Computed values

crystal & space group & case & functional & volume [Å³ per atom] & measured \\
\hline
Ta₅CN₄ & R3̄m & at 4.5 GPa & MACE-MPA-0 (machine-learned potential) & 10.9 & - \\
UO3 & P212121 & - & SevenNet-0 (machine-learned potential) & 13.8 & UO3 (Pm-3m): volume = 17.82 Å³/atom (diffraction) \\
MoSb₂ & Pnnm & - & DFT (PBEsol) & 23.0 & - \\
Pb2ZrSnO6 & P4mm & - & DFT (PBEsol) & 14.1 & - \\
BaRhBiO₆ & P3̄1m & - & DFT (PBEsol) & 15.9 & - \\
A15 Mo₃Al & Pm3̄n & +0.75% biaxial strain in the (111) plane & DFT (r2SCAN) & 15.3 & - \\
PbWS₂Se₂ & P3̄m1 & - & rev-vdW-DF2 & 22.2 & - \\
HfNbCoSi₂ & C2/m & +1.5% biaxial strain in the (010) plane & hybrid DFT (HSE06) & 14.8 & - \\
Bi₃NbO₇ & C222₁ & +1.6% biaxial strain in the (010) plane & DFT (r2SCAN) & 15.2 & - \\
Ti₃Fe₂Ag & P4/mmm & - & DFT-LDA & 13.4 & - \\
Rh₂Pt₂Cu₃ & C2/m & - & DFT (r2SCAN) & 13.4 & - \\
BaAg₂SiS₃Se & P1 & - & MACE-MPA-0 (machine-learned potential) & 24.4 & - \\